Calculated properties

| Crystal | Symmetry | System | expt. | Theory | Remark | Result |
|---|---|---|---|---|---|---|
| Ti$_{2}$SeS | P$\bar{6}$m2 | (11$\bar{2}$0)-oriented surface, film 11.5 angstroms in thickness | - | PW91 | - | work function φ 3.78 eV |
| pyrochroite H2MnO2 | P-3m1 | sheet, 3 layers | - | LDA+U | not the ground state | cleavage energy E$_{cl}$ 0.92 J/m2 |
| Ta2PdS6 | C2/m | sheet, 2 layers | - | PBE | - | work function φ 5.58 eV |
| MnPtS4 | P2/m | sheet, 2 layers | - | r²SCAN | - | net spin moment 0.50 μ_B/atom |
| FeCo$_{8}$Se$_{4}$S$_{4}$ | I4/mmm | - | - | PET-OMat-S (machine-learned potential) | - | V/N 15.1 A^3/atom |
| FeSi | - | (001) film, about 9 Å thick, with Ru for the outermost Fe | - | PBEsol | - | net spin moment 0.13 μ_B/atom |
| InGaZnO$_{4}$ | R3m | (11$\bar{2}$0)-oriented surface, film 8.4 angstroms in thickness | bulk InGaZnO4 (R-3m): band gap 3.5 eV (single crystal) | HSE06@PBE | - | calculated E$_{g}$^dir 3.052 eV |
| CrOCl | Pmmn | sheet, 2 layers | - | rev-vdW-DF2 | - | electron affinity (EA) 5.17 eV |
| ThHg$_{2}$ | - | (11$\bar{2}$0)-oriented film, ~7 Å thick | - | r2SCAN+SOC | - | average DOS within approximately ±0.2 eV of the Fermi level 0.866 states/eV per atom |
| tetragonal LaOCl | - | (100)-oriented surface, film 4.1 angstroms in thickness | - | HSE06@PBE | - | ionization potential 8.05 eV |
| wurtzite ZnSe | P63mc | (10-10) surface, 13.8 Å film | ZnSe (F-43m): ionisation energy 6.82 eV (vacuum-cleaved surface) | HSE06@PBE | - | ionization potential 6.31 eV |
| Sc4AlInN6 | C2/m | (010) surface, 9.4 Å film | - | PBE | doubtful: it includes the strain energy of another functional's geometry | surface energy per unit area 2.45 J/m2 |
| fluorite-type Al$_{2}$Cu | Fm$\bar{3}$m | (110)-oriented surface, film 4.1 angstroms in thickness | - | PBE | - | nearest-neighbor distance averaged over all atoms 2.492 angstrom; slab thickness between the outermost nuclei 2.136 angstrom; shortest interatomic distance 2.492 angstrom |
| HgZnTe2 | P3m1 | - | - | Stillinger-Weber (force field) | - | V/N 30.9 A^3/atom |
| MgLiBi | F$\bar{4}$3m | (110)-oriented surface, film 6.9 angstroms in thickness | bulk MgLiBi (antifluorite type, F-43m): band gap 0.4 eV | BLYP | doubtful: the gap is so narrow that the bands may be crossed or inverted | calculated E$_{g}$ 0.05 eV |
| Cs4Au7Sn2 | R-3m | - | volume 30.41 Å³/atom (diffraction) | PET-OMat-S (machine-learned potential) | - | V/N 33.1 A^3/atom |
| HfZrSSe$_{3}$ | Pm | - | - | PBE+D3(BJ) | - | formation energy -1.42 eV atom⁻¹ |
| Si$_{2}$CGe | P3m1 | (11$\bar{2}$0)-oriented surface, film 8.6 angstroms in thickness | - | PBEsol | - | surface energy per unit area 0.37 J/m2 |
| CaZnCu$_{4}$O$_{6}$ | Pmm2 | - | - | PBE | - | average DOS within approximately ±0.4 eV of the Fermi level 0.332 states/eV per atom; excess enthalpy over a mechanical mixture of Pmmn CaCu$_{2}$O$_{3}$ and Pmmn ZnCu$_{2}$O$_{3}$ 6.901 meV per atom |
| Al2SeS | P-6m2 | neutral Al vacancy (next to 1 Al and 3 Se), 32-atom cell | - | PBE+D3(BJ) | - | average outward displacement of the defect's nearest neighbors -0.677 angstrom; maximum host-atom displacement Δr$_{max}$ 1.246 angstrom |
| H$_{2}$CdO$_{2}$ | P$\bar{3}$m1 | isolated sheet, 3 ML | H2CdO2 (P-3m1): band gap 4.45 eV (nanostructure, 40 nm, optical absorption) | PBEsol+D3(BJ) | - | calculated E$_{g}$ 1.80 eV |
| WNb$_{3}$ | Pmmm | $\mathrm{Ta_{Nb}}$ center (site 1 of 3), biaxially strained by -0.8% in the (100) plane ({110} in cubic notation), 4.17% replaced by tantalum | - | PBE | - | average DOS within approximately ±0.4 eV of the Fermi level 0.960 states/eV per atom |
| MgZnTe$_{2}$ | P$\bar{4}$m2 | - | - | RPBE | - | reciprocal of the direction-averaged inverse hole effective mass 0.303 m0; excess enthalpy over a mechanical mixture of F$\bar{4}$3m ZnTe and F$\bar{4}$3m MgTe 15.16 meV per atom |
| Bi$_{3}$Te$_{2}$Se | P3m1 | neutral $\mathrm{Se_{Te}}$ center (site 4 of 4), relative to the pure elements, supercell of 36 atoms | - | optB88-vdW | doubtful: it includes the strain energy of another functional's geometry | E$_{f}$ -0.39 eV |